DFT results

At the HSE level, ScInAlN3 in C2/c (remark: doubtful: it includes the strain energy of another functional's geometry) shows a formation enthalpy of -0.92 eV per atom.
At the HSE level, calcium pyrovanadate (Ca₂V₂O₇) in No. 12 shows a formation enthalpy of -2.89 eV per atom. Measurements on Ca2V2O7 (P-1) find a formation enthalpy of -3083 kJ/mol (298 K, Kubaschewski's thermochemical tables).
At the GGA-PBEsol level, Zr₂CoNiSb₂ in No. 122 shows a formation enthalpy of -0.74 eV per atom.
At the r2SCAN+SOC level, CaPdIn₂ in No. 63 (remark: doubtful: it includes the strain energy of another functional's geometry) shows a formation enthalpy of -0.72 eV per atom.
According to TM, ordered Sn₀.₅GeSi₁.₅C in No. 8 (remark: doubtful: it includes the strain energy of another functional's geometry) has a formation enthalpy of 0.46 eV per atom.
According to HSE, Zr₆Sc₂Si in No. 71 has a formation enthalpy of -0.12 eV per atom.
At the HSE level, LaPbSbO6 in P312 shows a formation enthalpy of -1.87 eV per atom.
According to r2SCAN-L, K₂LiAlP₂ in No. 72 has a formation enthalpy of -0.76 eV per atom.
At the r²SCAN level, ordered Sn₀.₃₇₅Ge₀.₆₂₅ in No. 215 shows a formation enthalpy of 0.04 eV per atom.
At the HSE level, Ba₆IrO₂ in No. 12 (remark: doubtful: it includes the strain energy of another functional's geometry) shows a formation enthalpy of -1.18 eV per atom.
At the MACE-MPA-0 (machine-learned potential) level, La₂Ni₄AsPN₂ in No. 38 shows a formation enthalpy of -0.83 eV per atom.
At the OFR2 level, MgLa2P2 in P4/mbm (remark: doubtful: it includes the strain energy of another functional's geometry) shows a formation enthalpy of -1.28 eV per atom.
At the GGA-PBEsol level, TiTaMoIr in F-43m shows a formation enthalpy of -0.58 eV per atom.
At the r²SCAN level, Y4Au4Si3Ge in Cm shows a formation enthalpy of -0.93 eV per atom.
According to AM05, Rb3K2LiBi2 in R-3m (remark: doubtful: it includes the strain energy of another functional's geometry) has a formation enthalpy of -0.35 eV per atom.
At the GGA-PBEsol level, ordered MgS₀.₂Se₀.₈ in No. 44 shows a formation enthalpy of -1.25 eV per atom.
According to TPSS, Cs2Sn2O3 in R-3m has a formation enthalpy of -1.48 eV per atom.
According to BEEF-vdW, Ga₂Mg₃Bi₃ in No. 69 has a formation enthalpy of -0.01 eV per atom.
At the r²SCAN level, BaPbAlBiO₆ in No. 216 shows a formation enthalpy of -2.04 eV per atom.
At the rVV10 level, ordered MoS₁.₅Te₀.₅ in No. 10 shows a formation enthalpy of -0.75 eV per atom.
According to DFT-LDA, Y₇CoIrTe₂ in No. 8 (remark: doubtful: it includes the strain energy of another functional's geometry) has a formation enthalpy of -0.76 eV per atom.
According to r2SCAN+rVV10, KInS in No. 63 has a formation enthalpy of -0.99 eV per atom.
At the HSE level, CsRb₂Ag₃Bi₂ in No. 166 shows a formation enthalpy of -0.34 eV per atom.
According to PET-MAD-S 1.6 (machine-learned potential), Ti₂PtSi₂ in No. 127 has a formation enthalpy of -0.94 eV per atom.